HSE06 hybrid DFT gives KCu3S2 (space group R-3m) a theoretical bandgap of 1.2 eV. As measured, KCu3S2 (C2/m) has a band gap of 1.46 eV (powder, UV-vis absorption).